{"formula": "NbW2Ir3", "sg": "P4/mmm", "xc": "rev-vdW-DF2", "theoretical band-gap energy [eV]": 0.00}
{"formula": "PbSiGe2", "sg": "C2/m", "xc": "PET-OMAD-S (machine-learned potential)", "formation energy per atom [eV atom⁻¹]": 0.20}
{"formula": "ZnHg5Se4Te2", "sg": "P3m1", "xc": "PET-OMAD-S (machine-learned potential)", "lowest q = 0 optical phonon frequency ν_opt (minus sign if imaginary) [1/cm]": 13.09}
{"formula": "PdAuZn", "sg": "Cm", "xc": "DFT-r2SCAN", "formation energy per atom [eV atom⁻¹]": -0.38}
{"formula": "Ga2Al2P3Sb", "sg": "P3m1", "xc": "DFT-HSE06", "me* [m₀]": 0.17}
{"formula": "VMnAl2", "sg": "F-43m", "xc": "PET-OMat-S (machine-learned potential)", "formation energy per atom [eV atom⁻¹]": -0.24}
{"formula": "TaNb4N5", "sg": "P-6m2", "xc": "DFT-r2SCAN", "average volume per atom [A^3/atom]": 10.8}
{"formula": "Mg3Te2Se", "sg": "Immm", "xc": "DFT-r2SCAN", "a-axis lattice constant [angstrom]": 4.088, "cell length b [angstrom]": 5.805, "lattice constant c [angstrom]": 12.33, "volumetric mass density [g/cm³]": 4.622, "average nearest-neighbour interatomic distance [angstrom]": 2.836}
{"formula": "AlIn2GaO4F4", "sg": "Cm", "xc": "DFT-PBEsol", "volumetric mass density [g/cm³]": 4.819, "average nearest-neighbour interatomic distance [angstrom]": 1.886, "a-axis lattice constant [angstrom]": 11.72, "cell length b [angstrom]": 6.625, "lattice constant c [angstrom]": 4.139, "angle between the a and c axes of the conventional cell [deg]": 90.00}
{"formula": "CuAl2", "sg": "Cmmm", "expt.": "CuAl2 (I4/mcm): volume = 14.96 Å³/atom (diffraction)", "xc": "DFT (LDA)", "average volume per atom [A^3/atom]": 13.9}
{"formula": "CaMgS2", "sg": "Cmcm", "xc": "LMBJ", "me* [m₀]": 0.69}
{"formula": "Ba4AsBr2Cl3", "sg": "Imm2", "xc": "DFT-r2SCAN", "average volume per atom [A^3/atom]": 38.4}